Computed values

K2TaNbO6 in P4/mmm; r2SCAN (remark: doubtful: it includes the strain energy of another functional's geometry); heat of formation: -2.9 eV per atom
KMgYN2 in #115; revPBE+SOC; electron effective mass: 0.34 m_e
anatase TiO2 in I41/amd; B3LYP; calculated min. direct gap: 4.139 eV; vs measured: smallest direct gap 3.98 eV (anatase, experiment quoted from earlier work)
Ti2CdSi in #139; PBE (remark: doubtful: it includes the strain energy of another functional's geometry); heat of formation: -0.2 eV per atom
Re2MnO6 in #136; PBE+U; heat of formation: -2.0 eV per atom
KMn2Nb3O10 in #123; PBE+U; cell volume per atom: 15 Å³ per atom
Li2SrSnS4 in #121, uniaxial strain ε = -1.2% along [100]; PBE+D3(BJ); electron effective mass: 0.70 m_e
ZrTiN2 in P4/mmm; r2SCAN; heat of formation: -1.9 eV per atom
antifluorite Rb2S in #225, -2% isotropic strain within the (001) plane; r2SCAN; E_strain: 3.345 meV/atom; avg. in-plane stress (+ = tension): -0.676 GPa
TiMoAl in #216; WC; mean density of states in a window of roughly ±0.2 eV centred on EF: 1.436 states/eV per atom; mean magnitude of the group velocity on the Fermi surface: 2.262 10⁵ m/s
TiTaSi4 in #51; PBE; cell volume per atom: 15 Å³ per atom
beta-Ti; r2SCAN (remark: doubtful: the cell is unstable against strain in DFT); elastic tensor component C11: 88.87 GPa; elastic tensor component C12: 124.1 GPa; elastic tensor component C44: 43.78 GPa
InC in #225; PBE; bulk modulus K: 124 GPa
Mg6ZnO7 in #12, +0.5% isotropic strain within the (100) plane; rigid-ion Morse (force field); E_strain: 0.518 meV/atom; avg. in-plane stress (+ = tension): 1.724 GPa
NiAgCu2 in P-3m1; SCAN (remark: doubtful); net magnetization: 0.1 μ_B/atom
brownmillerite Ba2In2O5, uniaxial strain ε = +2% along [100]; PBEsol; electron effective mass: 0.24 m_e
TaNbO5 in #6, +1.6% isotropic strain within the (001) plane; PBEsol; calculated min. direct gap: 2.105 eV
Ga2Al2Sb3As in R3m; PBE; density: 4.608 g/cm^3; mean nearest-neighbor separation: 2.613 Å; a-axis length: 4.328 Å; c lattice constant: 42.23 Å; mean distance d_avg of the 4 nearest atoms from the Sb site: 2.672 Å
Ni3Sn3In in Cm; SevenNet-0 (machine-learned potential); lowest zone-center optical phonon frequency (negative if imaginary): 64.85 cm⁻¹
H2TaNbSe6 in #146; PBE+D3(BJ); mean density of states in a window of roughly ±0.2 eV centred on EF: 0.302 states/eV per atom
La4BiSb3 in #221, uniaxial strain ε = -0.75% along [001]; r2SCAN; density: 6.606 g/cm^3; mean nearest-neighbor separation: 3.268 Å; shortest Bi–neighbor distance in the first coordination shell: 3.268 Å; maximum distance from Bi to its first-shell neighbors: 3.296 Å; strain averaged over the two transverse directions: 0.088 %
SnTiO2 in #166; PBEsol; mean magnitude of the group velocity on the Fermi surface: 4.439 10⁵ m/s
GeTi2O6 in #21; PBE (remark: doubtful); electron effective mass: 1.58 m_e
NaMoO2 in #166, -1.2% isotropic strain within the (0001) plane; PBE; mean density of states in a window of roughly ±0.2 eV centred on EF: 0.262 states/eV per atom; mean magnitude of the group velocity on the Fermi surface: 6.241 10⁵ m/s; E_strain: 3.546 meV/atom; avg. in-plane stress (+ = tension): -4.670 GPa